Calculated properties

orthorhombic O5TiW [Pmc21, no. 26], neutral O-site vacancy (VO) (site 5 of 5), 28-atom supercell by r²SCAN -> calculated widest gap near the Fermi level 2.293 eV, calculated gap between filled and empty levels 0.000 eV
tetragonal FeNi5Pt2 [P4/mmm, no. 123], Pd replacing Ni (PdNi) (next to 8 Ni and 4 Pt), 10% Pd-doped by GGA-PBEsol -> lattice constant a 5.179 Å, lattice constant c 3.594 Å, mean distance from the doped site to its 12 nearest neighbours 2.613 Å, change in volume per atom 2.372 %
trigonal ordered W0.5Mo0.5N [P3m1, no. 156] by r²SCAN -> formation energy -0.17 eV/atom
orthorhombic Br5CdClCs2Pb [Pmmm, no. 47] by GGA-PBEsol (remark: doubtful: the cell and its end members may not have kept one structure) -> energy of mixing from Cs2PbCdBr6 and Cs2PbCdCl6 in the P4/mmm structure 11.76 meV/atom
Ga2NAs [P3m1] by GGA-PBE -> lattice constant a 3.629 Å, lattice constant c 6.099 Å
delta′-dititanium nitride [I41/amd, no. 141], (110) surface, slab thickness = 5.9 Å by GGA-PBE -> work function 3.29 eV
rhombohedral ordered In0.5Ga1.5O3 [R3, no. 146] by MACE-MPA-0+D3(BJ) (machine-learned potential) -> volume 10.5 Å³/atom
monoclinic ordered Si0.75Ge0.25O2 [C2, no. 5] by GGA-PBEsol -> volume 14.5 Å³/atom
monoclinic AsCrP [C2/m, no. 12], (100) surface, slab thickness = 3.6 Å by r²SCAN (remark: doubtful) -> calculated band gap 0.00 eV
SnSi7C6Ge2 [Pm] by r²SCAN+rVV10 -> density of states within about 0.4 eV of the Fermi level 0.104 states/eV per atom
ordered GaTe0.5Se0.5, neutral Te-site vacancy (VTe) (site 3 of 3) in a sheet, 36-atom supercell by GGA-PBE -> height between the outermost atoms 5.492 Å, mean outward shift of the defect site's first shell of neighbours -0.151 Å, largest shift of a host atom 0.587 Å
hexagonal Al2GaN3 [P63mc, no. 186], C replacing N (CN) (next to 1 Al and 3 Ga), 16.7% C-doped by LDA -> calculated widest gap near the Fermi level 1.452 eV, calculated gap between filled and empty levels 0.000 eV; vs measured: Al2GaN3 (alloy, P63mc): band gap 4.87 eV (film, optical transmittance and reflectance)